Simulation summary

crystal & space group & system & method & remark & result & experiment \\
\hline
tetragonal Ga2SbS4 & I4/m, No. 87 & +2.4% biaxial strain in the (001) plane, other dimensions held & DFT (PBEsol) & without LO-TO splitting & highest optical phonon frequency at Γ 382 cm^-1 & - \\
BaSrMg4As4 & C2/m & - & PET-OMAD-S (machine-learned potential) & - & GH 32.96 GPa; VRH-averaged elastic modulus E 80.07 GPa; largest normal-mode wavenumber at the simulation cell's Brillouin-zone center 296.0 cm^-1; alloy formation enthalpy from the P-3m1 parent compounds BaMg2As2 and SrMg2As2 5.327 meV per atom; Poisson's ratio from the Hill-averaged bulk and shear moduli 0.215; polycrystalline longitudinal elastic wave velocity vl 4.740 km/s & - \\
rhombohedral BiTl2CsF6 & R3, No. 146 & - & hybrid DFT (HSE06) & without LO-TO splitting & highest optical phonon frequency at Γ 435 cm^-1 & - \\
wurtzite AlSb & - & - & DD-r²SCANH & - & theoretical lowest direct bandgap 1.736 eV & AlSb (F-43m): smallest direct gap = 2.15 eV \\
GaAlS2Se & Cm & - & SG4 & - & total (electronic + ionic) dielectric constant 10 & - \\
tetragonal GaAlSe5 & I-4, No. 82 & - & DFT-LDA & - & me* 0.20 m_e & - \\
hexagonal AlTi2 & P6_3/mmc, No. 194 & - & DFT (PBEsol) & - & mean atomic volume 16 Å3/atom & - \\
L12 PtFe3 & - & - & DFT (r2SCAN) & - & density of states within about 0.4 eV of the Fermi energy 0.873 states/eV per atom; spin polarization ratio near the Fermi energy -73.47 %; maximum atom-resolved spin moment 3.102 μB & ordered moment = 2.7 μB (for Fe) \\